Simulation summary

compound, space group, case, method, remark, top zone-centre optical mode [cm⁻¹], observed
B4N3P, "Cm, no. 8", -, PET-MAD-S 1.6+D3(BJ) (machine-learned potential), without LO-TO splitting, 1115, -
RhZn2In, I-4m2, -, PBEsol, without LO-TO splitting, 199, -
Ti2AgAl3, "Cmmm, no. 65", -, EAM (force field), doubtful: it relaxed to a cell whose proportions differ from the given one's by over 8%; without LO-TO splitting, 276, -
V2Ru, "P-3m1, no. 164", -, MACE-MPA-0 (machine-learned potential), without LO-TO splitting, 260, -
Cu5AuIn2, I4/mmm, -, PBEsol, without LO-TO splitting, 220, -
NaBiHf2O6, "Imm2, no. 44", -, MACE-MPA-0 (machine-learned potential), without LO-TO splitting, 755, -
Hf3CO2, Immm, -1% biaxial strain in the (001) plane, CHGNet 0.3.0 (machine-learned potential), without LO-TO splitting, 598, -
SnPt2S2Se4, "C2/m, no. 12", -, HSE06+D3(BJ), without LO-TO splitting, 319, -
CsCdZn3As3, "Pmm2, no. 25", -, r2SCAN, without LO-TO splitting, 217, -
La2Pd2SnAs, "P-6m2, no. 187", at 2 GPa, PBEsol, without LO-TO splitting, 225, -
BN, "F-43m, no. 216", "+2% uniaxial strain along [001], other dimensions held", r2SCAN, without LO-TO splitting, 1022, unstrained BN (F-43m): highest zone-centre phonon 1054 cm⁻¹
CrB-type YSi, -, -, PBEsol, without LO-TO splitting, 350, -
ScIn2N3, "Cmc2_1, no. 36", -, PBEsol, without LO-TO splitting, 620, -
Ta2Nb2AsN3, "Pmm2, no. 25", +1.6% biaxial strain in the (001) plane, r2SCAN, without LO-TO splitting, 542, -
InGa3As2Sb2, "R3m, no. 160", -, r2SCAN, without LO-TO splitting, 254, -
KBaSb, "F-43m, no. 216", -, PBEsol, without LO-TO splitting, 118, -
ScGaAlN3, "Imm2, no. 44", +1.5% uniaxial strain along [010], PBEsol, without LO-TO splitting, 640, -
rhombohedral WS2, -, -0.8% uniaxial strain along [1-100], r2SCAN+D3(BJ), without LO-TO splitting, 441, "unstrained WS2 (P63/mmc): highest zone-centre phonon 438.3 cm⁻¹ (powder, 300 K, infrared reflectance)"
KRuSe2, R3m, -, PBEsol, without LO-TO splitting, 232, -
LiO, P42/mnm, -, r2SCAN, without LO-TO splitting, 876, "LiO (P63/mmc): highest zone-centre phonon 790 cm⁻¹ (powder, Raman)"
In3Al3P2Sb4, "P3m1, no. 156", at 1.5 GPa, PBEsol, without LO-TO splitting, 423, -
MgGeO3, C2/m, -, r2SCAN, without LO-TO splitting, 849, "MgGeO3 (R-3): highest zone-centre phonon 722 cm⁻¹ (powder, Raman and infrared spectroscopy)"
Y4Au3Li, "P4/mmm, no. 123", +2.4% biaxial strain in the (001) plane, HSEsol, without LO-TO splitting, 329, -
Zr4Si2CN, "P-3m1, no. 164", -0.75% biaxial strain in the (0001) plane, PBEsol, without LO-TO splitting, 585, -
Gd3GaC, Pm-3m, -, PBEsol, without LO-TO splitting, 273, -
Cd3Mg2SSe4, "R3m, no. 160", -, PBEsol, without LO-TO splitting, 307, -
PdGeS4, "P2/m, no. 10", at 8 GPa, rVV10, doubtful: it relaxed to a cell whose proportions differ from the given one's by over 8%; without LO-TO splitting, 346, -
rock-salt SrO, Fm-3m, -, r2SCAN, without LO-TO splitting, 214, highest zone-centre phonon 224 cm⁻¹
SrCa2Ga4, "Immm, no. 71", +2.4% biaxial strain in the (001) plane, PBEsol, "doubtful: the k-mesh, or the interpolation on it, may be too coarse; without LO-TO splitting", 206, -
Mg6Au2Pd, "P-3m1, no. 164", -, PBEsol, without LO-TO splitting, 298, -
Be4Zn4S7Se, "P3m1, no. 156", -, PET-OMat-S+D3(BJ) (machine-learned potential), without LO-TO splitting, 633, -
TaMoC2, R3m, -, SevenNet-0 (machine-learned potential), without LO-TO splitting, 606, -